Crystal & Space group & System & Functional & Remark & Result & lab value \\
\hline
triclinic Zn$_{6}$S$_{2}$TeSe$_{3}$ & P1 & uniaxial [001] strain of +1.5%, laterally clamped & PBEsol & without LO-TO splitting & maximum zone-center phonon frequency (no LO-TO splitting) 304 1/cm & - \\
rhombohedral Ti$_{3}$Si$_{4}$C$_{7}$ & R3m & - & PET-OMat-S (machine-learned potential) & - & bulk modulus B 178 GPa & - \\
orthorhombic GaAl$_{2}$P$_{2}$As & Imm2 & - & PET-OMAD-S (machine-learned potential) & without LO-TO splitting & maximum zone-center phonon frequency (no LO-TO splitting) 427 1/cm & - \\
tetragonal ScTa$_{3}$Ag$_{4}$ & I4mm & - & HSE06 & without LO-TO splitting & maximum zone-center phonon frequency (no LO-TO splitting) 252 1/cm & - \\
tetragonal TiHfCN & I$\bar{4}$m2 & - & MACE-MPA-0 (machine-learned potential) & - & elastic tensor component C$_{44}$ 180.8 GPa; VRH Poisson's ratio 0.212; aggregate compressional wave velocity V$_{P}$ 7.482 km/s; transverse elastic wave velocity in the polycrystal 4.523 km/s; Debye temperature Θ$_{D}$ from the average sound velocity 668.4 K & TiHfCN (alloy, Fm-3m): Poisson's ratio 0.21 (sound velocity) \\
tetragonal HgO & I4/m & lattice parameters set to CdO values & mBEEF & - & calculated energy gap 0.92 eV & unstrained HgO (Pnma): band gap 2.19 eV (photoconductivity) \\
tetragonal Sr$_{2}$CaInO & P4/mmm & - & r2SCAN & without LO-TO splitting & maximum zone-center phonon frequency (no LO-TO splitting) 312 1/cm & - \\
tetragonal Zr$_{2}$NbPd & P4/mmm & - & r2SCAN & - & bulk resistivity × MFP, basal plane 8.408 10⁻¹⁶ Ω m²; out-of-plane (c-axis) ρλ product 14.99 10⁻¹⁶ Ω m² & - \\
monoclinic Cu$_{2}$Ga$_{2}$SSe$_{3}$ & C2 & - & WC & doubtful: it includes the strain energy of another functional's geometry & formation energy per atom -0.49 eV atom⁻¹ & - \\
monoclinic CsRbLi$_{4}$Cl$_{6}$ & C2/m & - & r²SCAN0+SOC & - & calculated energy gap 7.74 eV & - \\
orthorhombic Hf$_{2}$VN$_{3}$ & Immm & - & PBEsol & - & density of states within about 0.2 eV of the Fermi energy 0.462 states/eV per atom; spin polarisation near the Fermi level 19.61 %; isotropic shear modulus μ (Hill approximation) 153.2 GPa; Hill-averaged Young's modulus 385.4 GPa; maximum spin magnetic moment on a single atom 1.013 Bohr magnetons; VRH Poisson's ratio 0.258 & - \\
orthorhombic BaYAgS$_{2}$Se & Cmcm & - & PBEsol & - & average volume per atom 24.6 Å^3/atom & - \\